Computed values

orthorhombic Zr3SiO(100) slab (space group Cmcm), 3.5 Å thick by HSE06 hybrid DFT (remark: doubtful: it includes the strain energy of another functional's geometry) => surface energy σ 1.83 J/m²
cubic CuBC4N4 (space group P-43m), Br on the N site (BrN), on 1 of 16 sublattice sites by HSE06 hybrid DFT => theoretical widest band gap in the vicinity of the Fermi level 2.330 eV, theoretical ε(lowest unoccupied) − ε(highest occupied) 2.330 eV
cubic MnNi2Zn (space group Fm-3m), neutral Ni vacancy (VNi), relative to the pure elements, supercell of 32 atoms by SOGGA (remark: doubtful: it includes the strain energy of another functional's geometry) => ΔE_f 1.35 eV
monoclinic Pb2SeTe(010) slab (space group C2/m), 11.1 Å thick by DFT-LDA => E_vac − E_VBM 4.79 eV
PdNiGe (space group P21/m) by r2SCAN meta-GGA => mean atomic volume 13.5 Å^3/atom
monoclinic InGa3As4 (space group Pm), Hg on the Ga site (HgGa) (site 1 of 3), on 1 of 12 sublattice sites by HSE06 hybrid DFT => energy of substitution 1.74 eV
monoclinic In2Ga3P5 (space group C2), neutral P vacancy (VP) (site 1 of 3), 30 atoms per supercell by r2SCAN meta-GGA => average outward displacement of the defect's nearest neighbors -0.181 angstrom, largest displacement of a host atom 0.712 angstrom
monoclinic Fe2Pd6CuAg (space group Cm) by EAM (force field) => bulk modulus 171 GPa
tetragonal TiIr2In(110) slab (space group P4/mmm), 4.2 Å thick by HSE06 hybrid DFT => theoretical bandgap energy 0.00 eV
monoclinic SrMnZrN3 (space group P21/m) by r2SCAN meta-GGA (remark: doubtful) => min. optical phonon freq. at Γ (imag. as negative) 91.34 1/cm
monoclinic Ag3SbTe4 (space group C2/m) by DFT (PBEsol) => density of electronic states g(E) within roughly 0.4 eV on either side of the Fermi level 0.436 states/eV per atom
hexagonal Al3N2As (space group P63mc), neutral H in an interstitial position (H_i), relative to the pure elements, supercell of 48 atoms by DFT (PBEsol) => ΔE_f 0.30 eV
orthorhombic IrGe4(001) slab (space group Ccce), 11.4 Å thick by r2SCAN meta-GGA => WF 4.50 eV
triclinic W2NCl8 (space group P-1), S on the Cl site (SCl) (site 4 of 4), on 1 of 24 sublattice sites by r2SCAN+rVV10 => energy of substitution 1.10 eV
monoclinic BaSnCuSe3(001) slab (space group P21/m), 8.6 Å thick by DFT (PBEsol) (remark: doubtful: the cells may differ in a second way, such as a distortion that only some of them made, so their differences needn't come from the stated change) => theoretical bandgap energy 0.00 eV
monoclinic MnPS3 (space group C2/m) by rev-vdW-DF2 => theoretical widest band gap in the vicinity of the Fermi level 0.928 eV, theoretical ε(lowest unoccupied) − ε(highest occupied) 0.928 eV [experimental value: band gap 3.0 eV]